DFT results

Pt3Rh2CuAl6 in Cmmm, no. 65 / AM05 / calculated band-gap energy 0.00 eV
ZrAu2Al in P6_3/mmc, no. 194, (0001) biaxial strain, ε = -0.8% / HSE06 / calculated band-gap energy 0.00 eV
Nb2S5 in Pnma / HSE06 / calculated band-gap energy 1.48 eV
NbSnPtSe6 in R3, no. 146, fixed NbSnPtS6 cell / HISS+SOC / calculated band-gap energy 0.00 eV
CuMo8 in I4/mmm, no. 139 / SG4 / calculated band-gap energy 0.00 eV
Sr2SnO4 in P2_1/c, no. 14 / HSE06 / calculated band-gap energy 4.09 eV; vs lab value: Sr2SnO4 (Cmce): optical gap 4.6 eV (roughly, at an unstated temperature, by optical absorption)
Bi4As2O3 in P-3m1, no. 164 / HSE06+D3 / calculated band-gap energy 0.31 eV
ZrS2O6 in P-3m1, no. 164 / DD-RSH-CAM / calculated band-gap energy 6.69 eV